Calculated properties

Ta2Nb2C3 (R-3m), 2 + 2 superlattice | DFT-HSE06 | volume 12 A^3/atom
TiIr<sub>2</sub>Cu (P4/mmm) | PET-OMat-S (machine-learned potential) | volume 14 A^3/atom
NbPt<sub>3</sub> (I4/mmm) | DFT-HSE06 | volume 15 A^3/atom [measured: NbPt3 (P21/m): volume 15.35 Å³/atom (diffraction)]
TlAgSe (P4/nmm) | DFT-r2SCAN | volume 26 A^3/atom [measured: TlAgSe (Pnma): volume 25.11 Å³/atom (diffraction)]
SnSe<sub>2</sub> (I-42d) | PBEsol+D3(BJ) (remark: doubtful: it relaxed to a cell whose proportions differ from the given one's by over 8%) | volume 27 A^3/atom [measured: SnSe2 (P-3m1): volume 25.74 Å³/atom (diffraction)]
TaFe<sub>2</sub>Ni<sub>2</sub>Zn (Imm2), (1+1) SL | MACE-MPA-0 (machine-learned potential) | volume 13 A^3/atom
Ag2PbSe3 (Cmc21) | MACE-MPA-0 (machine-learned potential) | volume 30 A^3/atom
Hf<sub>4</sub>ZrTiN<sub>2</sub> (Cmmm), (2+2) SL | HISS | volume 17 A^3/atom